r2SCAN+D4 predicts that the thulium sulfide Tm4S3 [R-3m, rhombohedral] has a photon-energy span of the hyperbolic band of 0.00 eV, a CIE 1976 a,b chroma of 10, a perceptual lightness L* of 85, an a* (+ red, − green) of -2, a yellowness (b*) of 10 and a minimum plasma energy over polarizations of 1.97 eV.

r2SCAN+rVV10 predicts that half-Heusler TiPtGe has a maximum directional lattice thermal conductivity at 300 K from the Boltzmann transport equation with r2SCAN of 28.87 W/(m·K).

In experiments on YTaO4 (P2/c), the volume is 12.25 Å³/atom (diffraction). r2SCAN+rVV10 gives the yttrium tantalum oxide YTaO4 [I41/amd, tetragonal] an average volume per atom of 14.5 Å³/atom.

r²SCAN predicts that L12 Pt3Ag has a ρ_calc of 18.42 g/cc, a formation energy ΔE_cp relative to the most competing phases of 44 meV atom⁻¹, a cohesive energy of 4.97 eV per atom and a total density of states (TDOS) at E_F of 0.81 per eV per atom.

r²SCAN predicts that the barium indium germanide Ba2In7Ge [P4mm, tetragonal] (spin-orbit: if heavy) has a minimum over directions of the phonon-limited resistivity ρ at 300 K (r2SCAN, with SOC correction if any) of 29.25 μΩ cm, a resistivity anisotropy ρ_max/ρ_min (r2SCAN, with any spin-orbit correction) of 9.88, a Ziman resistivity ρ_e-ph at T = 77 K (r²SCAN plus SOC correction, if any) of 9.46 μΩ cm, a r2SCAN phonon-limited temperature coefficient of resistivity α at 300 K with any correction for spin-orbit coupling of 0.340 % per K, a Drude momentum relaxation time of electrons at 300 K in r2SCAN, with any spin-orbit coupling correction included of 7.5 fs and an ω_p (r2SCAN + SOC correction, if any) of 3.96 eV.

r²SCAN gives the magnesium technetium nitride Mg3TcN4 [Pmn21, orthorhombic] an average volume per atom of 12.8 Å³/atom.

r²SCAN predicts that Cu3SeBr2 [Imm2, orthorhombic] has an average volume per atom of 22.0 Å³/atom.

Experimentally, GeTe (R3m) has a thermal conductivity of 4.4 W/(m K). Experimentally, GeTe (rhombohedral, R3m) has a thermal conductivity of 3.37 W/(m K) (polycrystal, 7.8e+20 carriers per cm³, 298 K, lattice part). r2SCAN+D4 predicts that GeTe [Cmcm, orthorhombic] (remark: without scattering by electrons) has a lattice thermal conductivity along the a axis at 300 K from the Boltzmann transport equation with r2SCAN of 5.81 W/(m·K), a lattice thermal conductivity along the b axis at 300 K (BTE, r2SCAN) of 0.78 W/(m·K), a κ_L,c(300 K) from DFT (r2SCAN) + phonon BTE of 6.01 W/(m·K), an average lattice thermal conductivity κ_L at 300 K without isotope scattering (Boltzmann transport equation, r2SCAN) of 4.31 W/(m·K) and a maximum directional lattice thermal conductivity at 300 K from the Boltzmann transport equation with r2SCAN of 6.01 W/(m·K).

HSE gives the potassium copper phosphide K2CuP [Cmcm, orthorhombic] a κ_ph(300 K) along a from HSE06 Boltzmann transport calculations of 1.57 W/(m·K), a lattice thermal conductivity along the b axis at 300 K from the Boltzmann transport equation with HSE06 of 1.43 W/(m·K), a BTE-predicted c-direction phonon thermal conductivity κ_ph at 300 K in HSE06 of 1.99 W/(m·K), a Λ at κ_cum/κ_L = 0.5 (HSE06 phonon BTE, 300 K) of 8.2 nm, an average lattice thermal conductivity without isotope scattering at 300 K from the Boltzmann transport equation using HSE06 of 1.67 W/(m·K) and a Γ_4ph/Γ_total of heat-carrying modes (300 K, BTE, HSE06) of 14.3 %.

r²SCAN predicts that the (001) facet of calcium scandium platinum phosphide Ca2ScPt7P3 [I-4m2, tetragonal] has a γ_surf of 1.30 J/m^2.

HSE predicts that Na2UTeO7 [Ama2, orthorhombic] has a calculated minimum direct band gap of 3.90 eV.

r²SCAN gives the indium ruthenium oxide InRuO4 [P21/c, monoclinic] a ρ_calc of 6.61 g/cc, a formation energy ΔE_cp relative to the most competing phases of 5 meV atom⁻¹ and a cohesive energy of 4.71 eV per atom.

r2SCAN+rVV10 predicts that Fe5Co2 [R-3m] has an average volume per atom of 11.3 Å³/atom.

Boltzmann equation in r2SCAN+rVV10 predicts that the cadmium indium tin arsenide CdIn2SnAs4 [I-42m, tetragonal] has a proportion of κ_L due to wave-like phonon tunnelling at 300 K (Boltzmann equation, r2SCAN) of 1.01 % and a ⟨Γ/ω⟩ (phonon BTE, r2SCAN, 300 K) of 1.06 %.

r²SCAN predicts that Ca2Ge3O8 [C2/m] has a compression modulus of 148 GPa.

r2SCAN+rVV10 gives Mg2TeS [R3m, rhombohedral] an average volume per atom of 27.6 Å³/atom.

r2SCAN+rVV10 gives the Zr-Bi compound ZrBi2 [Pnnm, orthorhombic] a shear elastic modulus of 44 GPa and a tensile modulus of 111 GPa.

HSE predicts that W3Se5S [C2/m, monoclinic] has a calculated minimum direct band gap of 1.72 eV.

r²SCAN gives tetragonal LaVO4 [I41/amd] a highest directional κ_L at 300 K (r2SCAN) of 9.96 W/(m·K).

When KSeH (R-3m) is measured, the formation enthalpy is -35.9 kcal/mol, or -0.519 eV/atom (298 K). HSE06+D3 predicts that KSeH [R3m, rhombohedral] has a ΔE_f of -0.81 eV per atom.

r²SCAN gives Nb5Se2S2 [C2/m] a compression modulus of 130 GPa.

r²SCAN gives the yttrium copper silicide Y3Cu4Si4 [Immm, orthorhombic] a ρ_calc of 5.71 g/cc, a formation energy ΔE_cp relative to the most competing phases of 14 meV atom⁻¹, a cohesive energy of 4.92 eV per atom and a total density of states (TDOS) at E_F of 0.20 per eV per atom.

r2SCAN+rVV10 gives InGeS3 [P-31m, trigonal] a shear elastic modulus of 19 GPa and a tensile modulus of 49 GPa.

GGA-PBEsol predicts that Li2CaGeO4 [I-42m] (temperature: 300, grain: 20) has a κ_L along the c axis at 300 K from the phonon BTE with PBEsol of 4.82 W/(m·K).